DFT results

In the lab, Mg3Bi2 (amorphous) shows an optical gap of 0.26 eV (film, 85 K, as deposited, unannealed, optical absorption). Within optB86b-vdW, alpha-Mg3Bi2 (P-3m1) is found to have a calculated bandgap of 0.00 eV.

hafnium tin oxide (HfSnO4) (#11) was studied in PBE, where its calculated bandgap equals 2.77 eV.

In experiments on GaAl3O6 (alloy, R-3c), the band gap is 7.88 eV (film, XPS energy-loss onset). gallium aluminum oxide (GaAl3O6) (#155) (R32 ordering, 50% unlike pairs) was studied in SCAN, where its calculated bandgap equals 5.25 eV.

tantalum niobium carbide (TaNbC2) (#123) was studied in WC, where its calculated bandgap equals 0.00 eV.

Within PBE0@PBE, W2S3Se (#156) is found to have a calculated bandgap of 2.04 eV.

Within r2SCAN, HfZrO4 (P-4m2) is found to have a calculated bandgap of 4.84 eV.

Measurements on ZrGeTe4 (Cmc21) find an optical gap of 0.5 eV (roughly, an indirect gap, at room temperature, from a Tauc plot, on bulk flakes). Within PBE0@PBE, ZrGeTe4 (#36) is found to have a calculated bandgap of 1.28 eV.

Measurements on SrTiO3 (Pm-3m) find a band gap of 3.25 eV (perovskite, ellipsometry). cubic strontium titanium oxide (#221) was studied in HSE06, where its calculated bandgap equals 3.36 eV.